compound  symmetry  method  result  lab value
IrNi  P-3m1, No. 164  PET-OMat-S (machine-learned potential)  elastic tensor component C<sub>44</sub> 78.85 GPa; Poisson's ratio (Voigt–Reuss–Hill average) 0.316; speed of sound (longitudinal, polycrystalline) 5.003 km s⁻¹; speed of sound (shear waves, polycrystal) 2.597 km s⁻¹; Θ<sub>D</sub> (elastic) 368.1 K  -
lithium iodide  Fm-3m, No. 225  PET-OMAD-S (machine-learned potential)  average volume per atom 26 Å3/atom  volume 27.00 Å³/atom (diffraction)
GeSi7  R3m  PBEsol  elastic tensor component C<sub>33</sub> 188.1 GPa; elastic tensor component C<sub>44</sub> 54.89 GPa; Poisson's ratio (Voigt–Reuss–Hill average) 0.227; H<sub>V</sub> (empirical estimate) 9.164 GPa; speed of sound (longitudinal, polycrystalline) 7.907 km s⁻¹; speed of sound (shear waves, polycrystal) 4.702 km s⁻¹  -
NbSiC<sub>2</sub>  P-4m2, No. 115  SevenNet-0 (machine-learned potential)  lowest optical-branch frequency at the BZ center (negative for an imaginary mode) 197.5 cm^-1  -